Calculated properties

With PET-OMat-S (machine-learned potential), we obtain for UCr2 (No. 227) (remark: without LO-TO splitting) a top optical phonon of 356 cm-1.

With SevenNet-l3i5 (machine-learned potential), we obtain for Au12Pb3Sb (No. 42) (remark: without LO-TO splitting) a top optical phonon of 143 cm-1.

Calculations on Fe2Co2Cu5Au3 (No. 8) with PET-OMat-S (machine-learned potential) (remark: without LO-TO splitting) yield a top optical phonon of 256 cm-1.

Calculations on Fe6IrPdAl8 (No. 139) with PET-OMat-S (machine-learned potential) (remark: without LO-TO splitting) yield a top optical phonon of 387 cm-1.

With MACE-MPA-0 (machine-learned potential), we obtain for Li7Pt2 (P-31m) (remark: without LO-TO splitting) a top optical phonon of 385 cm-1.

With SevenNet-0 (machine-learned potential), we obtain for Pb4Sn3Se7 (No. 160) (remark: without LO-TO splitting) a top optical phonon of 148 cm-1.

Calculations on Fe4CoNi15 (P4/mmm) with DFT-PBEsol (remark: without LO-TO splitting) yield a top optical phonon of 289 cm-1.

With SevenNet-l3i5 (machine-learned potential), we obtain for Zn2In2N2SO (Pm) (remark: without LO-TO splitting) a top optical phonon of 541 cm-1.

Calculations on U2Ru3Al (No. 194) with SevenNet-0 (machine-learned potential) (remark: doubtful: it relaxed to a cell whose proportions differ from the given one's by over 8%; without LO-TO splitting) yield a top optical phonon of 339 cm-1.

With MACE-MPA-0 (machine-learned potential), we obtain for Cd3P2O8 (No. 2) (remark: without LO-TO splitting) a top optical phonon of 998 cm-1.

Calculations on Sc4Bi3S (Cmmm) with SevenNet-l3i5 (machine-learned potential) (remark: without LO-TO splitting) yield a top optical phonon of 353 cm-1.

With SevenNet-l3i5 (machine-learned potential), we obtain for Mg3LaPr2Ag3 (No. 38) (remark: without LO-TO splitting) a top optical phonon of 197 cm-1.

Calculations on In5P2BiSb2 (No. 160) with SevenNet-0 (machine-learned potential) (remark: without LO-TO splitting) yield a top optical phonon of 305 cm-1.

Calculations on Na5CuAs2 (No. 166) with MACE-MPA-0 (machine-learned potential) (remark: without LO-TO splitting) yield a top optical phonon of 277 cm-1.

Calculations on Pt5Ti2Al7 (No. 65) with PET-OMat-S (machine-learned potential) (remark: without LO-TO splitting) yield a top optical phonon of 361 cm-1.

With PET-MAD-S 1.6 (machine-learned potential), we obtain for Ta5W2 (R-3m) (remark: without LO-TO splitting) a top optical phonon of 151 cm-1.

Calculations on CaBaP2Te3Se3 (No. 1) with PET-MAD-S 1.6+D3(BJ) (machine-learned potential) (remark: without LO-TO splitting) yield a top optical phonon of 447 cm-1.

Calculations on Sb2InSe4Cl (No. 12) with PET-OMat-S (machine-learned potential) (remark: doubtful: it relaxed to a cell whose proportions differ from the given one's by over 8%; without LO-TO splitting) yield a top optical phonon of 200 cm-1.

Calculations on Al6N5As (No. 146) with SevenNet-l3i5 (machine-learned potential) (remark: without LO-TO splitting) yield a top optical phonon of 644 cm-1.

Calculations on CO2 (No. 62) (at 3 GPa) with r²SCAN+D3(BJ) (remark: without LO-TO splitting) yield a top optical phonon of 2433 cm-1. Measurements on CO2 (alpha-CO2 (cubic), Pa-3) find a highest zone-centre phonon of 2344 cm⁻¹ (film, 65 K, infrared transmission spectroscopy).

Calculations on VFeCoNi (No. 47) with DFT-PBEsol (remark: doubtful; without LO-TO splitting) yield a top optical phonon of 289 cm-1.

With DFT-PBEsol, we obtain for Sr2Ni3Ag4 (Fmmm) (remark: without LO-TO splitting) a top optical phonon of 200 cm-1.

Calculations on Ba3CaSn2O8 (No. 164) with rigid-ion Morse (force field) (remark: without LO-TO splitting) yield a top optical phonon of 836 cm-1.

With DFT (r2SCAN), we obtain for Ca7Bi3O2 (No. 139) (remark: without LO-TO splitting) a top optical phonon of 324 cm-1.